Simulation summary

crystal & space group & theory & remark & result & measured \\
\hline
Rh₁₂VTi₃ & P4/mmm, No. 123 & r²SCAN & - & elastic constant (C11) 396 GPa; elastic constant (C12) 191 GPa; elastic constant (C13) 189 GPa; elastic constant (C33) 397 GPa; elastic constant (C44) 188 GPa; elastic constant (C66) 189 GPa & - \\
Pt2RhGe & P4/mmm & r²SCAN & - & electrons per atom (filled shells, Ge 4p) 2.6; band centre from the Fermi level (filled shells, Ge 4p) -5.34 eV & - \\
Be₂Rb₂Si₆O₁₅ & Cmc2₁, No. 36 & r²SCAN & - & field gradient Vzz (Be) -0.39 ×10²¹ V/m²; field gradient's asymmetry (Be) 0.29; quadrupole coupling size (Be) 0.498 MHz; highest NQR line (Be) 0.253 MHz & - \\
MnSc₂Ge₂ & C2/m, No. 12 & r²SCAN & - & shear modulus 65.4 GPa; Young's modulus 159 GPa; Poisson ratio 0.22; density 5.31 g/cm³; hydrostatic bulk modulus 93.8 GPa; universal anisotropy index 0.09 & - \\
TiFeIrAl & F-43m & HSE06 & - & calculated band gap 1.62 eV & - \\
C₁₄H₈CuN₈ & Cc, No. 9 & r2SCAN+rVV10 shifted to the HSE06 gap & - & onset of direct absorption at 1 per μm 3.88 eV; calculated onset above band gap 0.21 eV; onset of direct absorption at 10 per μm 5.06 eV; direct absorption at 589 nm 0.00 per μm; efficiency of an ideal solar cell 0.5 μm thick by direct absorption 0.3 % & - \\
Al₄InPt₃Ca₂ & P4̄m2, No. 115 & r²SCAN & - & field gradient Vzz (Ca) 1.67 ×10²¹ V/m²; field gradient's asymmetry (Ca) 0.18; quadrupole coupling size (Ca) 1.64 MHz; highest NQR line (Ca) 0.351 MHz; field gradient Vzz (In) -5.77 ×10²¹ V/m²; field gradient's asymmetry (In) 0.00 & - \\
Co₂Y₃Si₇ & Amm2, No. 38 & r²SCAN & - & nearest neighbours (Co–Si) 2.22 Å; nearest neighbours (Si–Si) 2.45 Å; nearest neighbours (Y–Si) 2.88 Å & - \\
Rh₂Ni₁₃ & P1̄, No. 2 & r²SCAN & - & formation energy 0.01 eV per atom & - \\
Zn₇Mg & Fm3̄m, No. 225 & r²SCAN & - & colour CIELAB (L*) 95; colour CIELAB (a*) 1; colour CIELAB (b*) 4; colour CIELAB (C*) 4 & - \\
IrBa₂O₄ & I4₁/acd, No. 142 & r²SCAN & - & electrons per atom (filled shells, Ba 5p) 5.9; band centre from the Fermi level (filled shells, Ba 5p) -12.10 eV; electrons per atom (filled shells, Ir 5d) 6.7; band centre from the Fermi level (filled shells, Ir 5d) -3.69 eV; electrons per atom (filled shells, O 2p) 5.1; band centre from the Fermi level (filled shells, O 2p) -3.59 eV & - \\
K₃Al₄P₂O₈F₉ & P2₁/m, No. 11 & r²SCAN & - & distance to the next valence band 0.00 eV & - \\
Zn₆Au₃Ag₂ & Cmmm, No. 65 & r²SCAN & - & wavelength (dip in reflectance) 470 nm; reflectance (dip in reflectance) 67 % & - \\
LaCuS₂O₈ & P3̄m1, No. 164 & r²SCAN & elastically unstable & density 4.01 g/cm³ & - \\
silver aluminum disulfide (AgAlS₂) & R3̄m, No. 166 & r²SCAN & - & volume 19.7 Å³ per atom & AgAlS2 (P3m1): volume = 18.14 Å³/atom (diffraction) \\
ScSrAsO & Pmc2₁, No. 26 & r²SCAN & - & field gradient Vzz (O) -0.76 ×10²¹ V/m²; field gradient's asymmetry (O) 0.62; quadrupole coupling size (O) 0.471 MHz; highest NQR line (O) 0.133 MHz & - \\
C₃₂H₂₆N₂O₄ & P1̄, No. 2 & r2SCAN with spin–orbit coupling & - & valence spin splitting 0.00 meV; valence spin splitting coefficient α 0.00 eV Å; conduction spin splitting 0.00 meV; conduction spin splitting coefficient α 0.00 eV Å & - \\
GaBa₄Br₃ & P2/c, No. 13 & r2SCAN+rVV10 & - & plasma frequency 1.34 eV; rms Fermi velocity 2.29 ×10⁵ m/s; resistivity times mean free path 72.1 ×10⁻¹⁶ Ω m²; lowest plasma frequency 1.27 eV; highest plasma frequency 1.42 eV; resistivity times mean free path along best axis 67.1 ×10⁻¹⁶ Ω m² & - \\
wulfenite (lead(II) molybdate) & I4₁/a, No. 88 & r²SCAN & - & electron effective mass 1.20 electron masses & - \\
tungsten sulfide tetrachloride (WSCl₄) & P1̄, No. 2 & r2SCAN+U+rVV10 shifted to the HSE06 gap & - & refractive index at 589 nm (at 32° from c) 2.36; refractive index at 589 nm (at 56° from a) 2.46; refractive index at 589 nm (at 25° from b) 2.64 & - \\
IrCoSr₃O₆ & C2/c, No. 15 & HSE06 & - & sizes of the largest moments within atomic spheres (Co) 2.63 μB; sizes of the largest moments within atomic spheres (Ir) 0.51 μB & IrCoSr3O6 (R-3c): ordered moment = 3.6 μB (for Co, 4 K, neutron powder diffraction), ordered moment = 0.6 μB (for Ir, 4 K, neutron powder diffraction) \\
Pt₃ScLa₂Si₄ & P4̄m2, No. 115 & r²SCAN & - & formation energy -1.14 eV per atom & - \\
InAuTe₂ & Pccm, No. 49 & HSE06 & - & calculated band gap 1.01 eV & - \\
Zn₅Au₂Ag₅ & C2/m, No. 12 & r²SCAN & - & states at the Fermi level 0.24 per eV per atom & - \\